DFT results

formula & space group & system & method & remark & result & experiment \\
\hline
rhombohedral Au₃AsS₃ & R3c, rhombohedral & - & DFT-PBEsol & - & elastic tensor component C13 32.64 GPa; elastic tensor component C33 51.07 GPa; elastic tensor component C44 13.66 GPa; ν_H 0.357; polycrystalline longitudinal elastic wave velocity v_l 2.420 km/s; polycrystalline shear wave velocity 1.143 km/s & - \\
orthorhombic ordered In₀.₇₅Ga₀.₂₅Sb & Amm2, orthorhombic & at 6 GPa & r²SCAN+D4 & - & calculated minimum vertical band gap 0.154 eV & - \\
trigonal GeC & P3m1, trigonal & -1.5% biaxial strain in the (0001) plane & PBEsol+D3 & - & calculated minimum vertical band gap 3.371 eV & - \\
tetragonal Cs₂BaPbBr₆ & P4/mmm, tetragonal & - & HSE06@PBE & - & calculated E_gap 3.09 eV & - \\
C & Fd-3m & at 1.5 GPa & DFT (LDA) & - & mean atomic volume 5.5 Å3/atom & C (Fd-3m) at ambient pressure: volume 5.67 Å³/atom (313 K, diffraction) \\
ScAg2In & Fm-3m & - & revPBE & - & calculated E_gap 0.00 eV & - \\
BiSbSeTe₂ & - & ultrathin sheet & HSE03 & - & calculated E_gap 0.98 eV & - \\
monoclinic InGaO₃ & - & +3% biaxial strain in the (001) plane & DFT-PBEsol & - & E_strained − E_unstrained 17.88 meV per atom; average in-plane stress (σ_xx + σ_yy)/2 (tensile > 0) 7.736 GPa & - \\
trigonal LiScS₂ & P3m1, trigonal & - & PBE+D3(BJ) & - & calculated minimum vertical band gap 1.474 eV & - \\
cubic Ba₂LuNbO₆ & Fm3̄m, cubic & - & DFT-PBE & - & mean atomic volume 15.0 Å3/atom & - \\
3R-MoS2 & R3m & -1.5% biaxial strain in the (0001) plane & SevenNet-l3i5+D3(BJ) (machine-learned potential) & - & E_strained − E_unstrained 6.979 meV per atom; average in-plane stress (σ_xx + σ_yy)/2 (tensile > 0) -4.443 GPa & - \\
rhombohedral Cd₂SnGeO₆ & R3, rhombohedral & - & PBEsol0 & - & calculated E_gap 3.22 eV & - \\
Sn3GeO8 & Cm & - & DFT-PBEsol & - & formation energy from the elements -1.67 eV/atom & - \\
cubic MgFe₁₂Cd₁₂Al₄ & I4̄3m, cubic & - & DFT-PBE & - & formation energy from the elements 0.18 eV/atom & - \\
rhombohedral GaBAsSb & R3m, rhombohedral & - & DFT-PBE & - & crystallographic density D_x 5.462 g/cm3; average nearest-neighbor distance ⟨d_NN⟩ 2.245 Å; unit-cell parameter a 3.888 Å; c 19.31 Å; average distance from the B site to its 4 nearest neighbors 2.297 Å & - \\
rhombohedral ordered In₀.₂Al₀.₈P & R3m, rhombohedral & - & GFN1-xTB (tight binding) & - & polycrystalline shear modulus in the Voigt-Reuss-Hill approximation 33.09 GPa; Hill-averaged Young's modulus 85.62 GPa; elastic tensor component C11 117.4 GPa; elastic tensor component C12 47.08 GPa; elastic tensor component C13 40.38 GPa; elastic tensor component C33 132.8 GPa & - \\
orthorhombic OsPAs & Pmn2₁, orthorhombic & at 6 GPa & DFT-PBE & - & largest Os–ligand distance in the first coordination shell 2.509 Å; volume change -2.987 % & - \\
rhombohedral GaAlO₃ & R32, rhombohedral & - & revPBE & - & calculated minimum vertical band gap 4.593 eV & GaAlO3 (alloy, R-3c): band gap 6.45 eV (film, XPS energy-loss onset) \\
MgCdHg2Se4 & Pmm2 & - & PET-MAD-S 1.6 (machine-learned potential) & without LO-TO splitting & maximum zone-center phonon frequency (no LO-TO splitting) 279 1/cm & - \\
W & Im-3m & - & DFT (LDA) & - & electronic density of states near the Fermi level (within about 0.2 eV) 0.480 states/eV per atom; Fermi velocity averaged over the Fermi surface 8.281 10⁵ m/s; polycrystalline shear modulus in the Voigt-Reuss-Hill approximation 161.6 GPa; Hill-averaged Young's modulus 418.9 GPa; elastic tensor component C11 579.1 GPa; elastic tensor component C12 225.0 GPa & shear modulus 160 GPa (298 K, annealed), Young's modulus 400 GPa (bulk), C11 522.39 GPa (cubic, single crystal, 297 K), C12 199 GPa (single crystal, 298 K) \\
rhombohedral Al₂O₃ & R3̄, rhombohedral & -3% biaxial strain in the (0001) plane & SevenNet-0 (machine-learned potential) & - & E_strained − E_unstrained 28.81 meV per atom; average in-plane stress (σ_xx + σ_yy)/2 (tensile > 0) -17.55 GPa & - \\
orthorhombic HfZrMo₂O₈ & C222, orthorhombic & - & DFT-PBE & - & electronic density of states near the Fermi level (within about 0.4 eV) 0.339 states/eV per atom; DOS spin polarization near E_F 74.61 %; highest spin moment of any atom 1.556 Bohr magnetons & - \\
PbBi2SnO6 & P4/mmm & at 1.5 GPa & DFT-PBEsol & - & unit-cell parameter a 4.291 Å; c 8.583 Å; crystallographic density D_x 8.823 g/cm3; average nearest-neighbor distance ⟨d_NN⟩ 2.321 Å; average distance from the Bi site to its 6 nearest neighbors 2.146 Å & - \\
tetragonal PbCl₂ & P4₂/mnm, tetragonal & - & DFT-PBE & - & crystallographic density D_x 4.463 g/cm3; average nearest-neighbor distance ⟨d_NN⟩ 2.920 Å; unit-cell parameter a 6.812 Å; c 4.461 Å; average distance from the Pb site to its 6 nearest neighbors 2.925 Å & PbCl2 (Pnma): density 5.85 g/cm³ (293 K) \\
CdI2-type HfS₂ & - & - & HSE03 & - & calculated E_gap 1.41 eV & band gap 2.06 eV (an indirect gap, at 20 K, by optical transmittance and thermoreflectance, on a single crystal) \\
trigonal WMoS₃Se & P3m1, trigonal & - & PBE+D3(BJ) & - & static dielectric constant 12.8 & - \\
Ti3Al5 & Pmmm & +1% biaxial strain in the (010) plane & EAM (force field) & - & E_strained − E_unstrained 0.714 meV per atom; average in-plane stress (σ_xx + σ_yy)/2 (tensile > 0) 0.663 GPa & - \\
rutile WO₂ & P4₂/mnm, tetragonal & - & DFT-PBE & - & lowest zone-centre optic mode frequency (negative when imaginary) 136.2 1/cm & - \\
tetragonal Rb₂NaFe₂F₇ & I4/mmm, tetragonal & - & PBE+U & - & formation energy from the elements -2.78 eV/atom & - \\
tetragonal GeSc₂Se₂Te₂ & I4̄m2, tetragonal & - & DFT (r2SCAN) & - & mean atomic volume 26.2 Å3/atom & - \\
tetragonal Hf₂Ge₂SeS & P4mm, tetragonal & - & PET-OMAD-S (machine-learned potential) & without LO-TO splitting & maximum zone-center phonon frequency (no LO-TO splitting) 255 1/cm & - \\
Mn2Fe2Co10NiPd & I4/mmm & -2% biaxial strain in the (001) plane & DFT-PBEsol & - & electronic density of states near the Fermi level (within about 0.4 eV) 1.371 states/eV per atom; DOS spin polarization near E_F -2.38 %; highest spin moment of any atom 2.679 Bohr magnetons; average in-plane stress (σ_xx + σ_yy)/2 (tensile > 0) -6.414 GPa & - \\